C5 N1 Ti6 [P-3m1] by DFT-PBEsol → DOS near E_F (about ±0.4 eV) 0.207 states/eV per atom
HfZrTiN3 [I4mm] by MACE-MPA-0 (machine-learned potential) (remark: without LO-TO splitting) → highest-frequency Γ mode without LO–TO splitting 556 cm-1
HfO2 [I4/m] by rev-vdW-DF2 → V/N 14.2 Å3/atom; vs measured: HfO2 (P21/c): volume = 11.53 Å³/atom (diffraction)
Al1 N2 Ni6 Tl1 [P4/mmm] by DFT-PBE → theoretical band gap E_g 0.00 eV
Ni1 Si2 Ti1 [P4/mmm], -3% biaxial strain in the (001) plane by PET-OMat-S (machine-learned potential) → strain energy E_s 17.94 meV per atom, mean biaxial stress (tension positive) -7.843 GPa
Fe1 Pd1 [R-3m] by DFT-PBE → V/N 13.9 Å3/atom
O6 Sc2 Sn1 Sr1 [R32] by MACE-MPA-0 (machine-learned potential) → V/N 13.4 Å3/atom
Sr2CaHf2O7 [I4mm] by DFT-r2SCAN → m_e* 0.52 mₑ
Co2 Fe3 Mn1 [P-3m1], +2% biaxial strain in the (10-10) plane by PET-OMat-S (machine-learned potential) → strain energy E_s 9.155 meV per atom, mean biaxial stress (tension positive) 6.125 GPa
NiAs-type AuSn by DFT-PBEsol → frequency of the lowest Γ-point optical mode (negative values denote imaginary frequencies) 53.68 cm-1
Al1 Ga1 N2 O8 [C2] by PBE+D3(BJ) → theoretical band gap E_g 4.25 eV
PbSiGe2 [R3m] by SCAN → DOS near E_F (about ±0.2 eV) 0.141 states/eV per atom
F2 I2 Sn1 Sr1, isolated sheet by DFT (LDA) (remark: doubtful) → EA 4.14 eV
La1 Nb1 O4 [P-4m2], on the lattice of LuNbO4 by DFT-PBE → frequency of the lowest Γ-point optical mode (negative values denote imaginary frequencies) -222.6 cm-1
Hf1 O6 Pb2 Zr1 [I4mm] by MACE-MPA-0 (machine-learned potential) → ΔH_f -2.65 eV atom⁻¹
L12 Fe3Pt [Pm-3m], at 12 GPa by MEAM (force field) → V/N 12.0 Å3/atom; vs measured: Fe3Pt (Pm-3m) at ambient pressure: volume = 12.97 Å³/atom (diffraction)